DFT results

## CoAl (Pm-3m, No. 221), with the lattice vectors of SiCo
DFT-PBEsol results
remark: doubtful
mean Fermi speed: 3.156 10⁵ m/s

## NiAl (R-3m, No. 166)
PET-MAD-S 1.6 (machine-learned potential) results
mean atomic volume: 12.2 Å3/atom
observed: NiAl (Pm-3m): volume 11.96 Å³/atom (diffraction)

## chalcopyrite AlAgTe2, (001)-plane biaxial strain: +1.6%, cell clamped out of plane
DFT-r2SCAN results
harmonic mean of the directional hole effective masses: 0.313 m_0

## HfSiC2 (P63mc, No. 186)
PBE0 results
calculated E_g (direct): 2.611 eV

## Zr2CN (C2/c)
SevenNet-0 (machine-learned potential) results
energy relative to the ordered C2/m structure: -0.405 meV/atom

## Bi4SeS (P3m1, No. 156)
r²SCAN+rVV10 results
density of states within about 0.4 eV of the Fermi energy: 0.405 states/eV per atom

## PrYAl4 (F-43m)
DFT-PBE results
a-axis length: 7.947 Å
mass density: 4.471 g/cm³
mean nearest-neighbor separation: 2.969 Å
minimum first-shell coordination distance d_min of Al: 2.806 Å
distance from aluminum to the furthest atom in its first coordination sphere: 2.813 Å

## Ga3AlO6 (Cm), +2% uniaxial strain along [010]
PET-MAD-S 1.6+D3(BJ) (machine-learned potential) results
E(ε) − E(0): 3.543 meV/atom
uniaxial stress (+ tensile, − compressive): 5.584 GPa

## Sn4SeS3 (Pm, No. 6)
rev-vdW-DF2 results
electron effective mass: 0.21 m_0

## ZrHf3S6Se2 (Pm, No. 6), biaxially strained by +3% in the (001) plane
r²SCAN+rVV10 results
harmonic mean of the directional hole effective masses: 0.639 m_0

## KBiTi2O6 (Amm2)
DFT-PBE results
mean atomic volume: 12.7 Å3/atom

## hexagonal BN
MS2 results
electron effective mass: 0.55 m_0

## gamma-Si3N4 (Fd-3m)
PBE+D4 results
remark: doubtful: it includes the strain energy of another functional's geometry
ΔE (vs. P31c phase): 46.79 meV/atom

## Cd3Y (Fm-3m, No. 225), P = 3 GPa
DFT-r2SCAN results
a-axis length: 7.040 Å
mass density: 8.111 g/cm³
mean nearest-neighbor separation: 3.049 Å
observed: Cd3Y (Fm-3m) at ambient pressure: a = 7.412 Å (diffraction)

## Bi2TiS6 (Fdd2, No. 43)
DFT-r2SCAN results
remark: doubtful
electron effective mass: 0.91 m_0

## 1T-HfSe2, under +1.2% shear between [11-20] and [0001]
rev-vdW-DF2 results
min. optical phonon freq. at Γ (imag. as negative): 99.80 1/cm

## AlMg14Sb (P-6m2, No. 187), biaxially strained by -2.4% in the (10-10) plane
SevenNet-l3i5 (machine-learned potential) results
mean atomic volume: 22.2 Å3/atom

## Ga2NP (P3m1, No. 156), uniaxial strain ε = -1.5% along [11-20]
PET-OMat-S (machine-learned potential) results
E(ε) − E(0): 1.698 meV/atom
uniaxial stress (+ tensile, − compressive): -2.268 GPa

## edgarbaileyite (Hg6Si2O7), uniaxial strain ε = -1% along [010]
DFT-PBEsol results
calculated VBM–CBM gap: 1.48 eV

## GeBi3SbTe7 (P3m1, No. 156)
rev-vdW-DF2 results
mean atomic volume: 32.8 Å3/atom

## Pb4S2SeTe (Cmmm, No. 65)
DFT-PBE results
G_VRH: 28.14 GPa
VRH-averaged elastic modulus E: 70.39 GPa
isotropic Poisson ratio (VRH): 0.251
polycrystalline longitudinal sound velocity: 3.357 km/s
polycrystalline transverse sound velocity: 1.936 km/s
θ_D from the mean sound velocity: 205.1 K

## AlBN2 (R3m, No. 160)
GW (G₀W₀@PBE) results
calculated VBM–CBM gap: 4.60 eV

## TaZrTe4 (P-3m1, No. 164), uniaxial strain ε = +0.75% along [11-20]
DFT (LDA) results
mean atomic volume: 26.0 Å3/atom

## GaIn3TeSe3 (P3m1, No. 156), under +0.75% shear between [11-20] and [1-100]
HSE06@PBE results
calculated VBM–CBM gap: 0.62 eV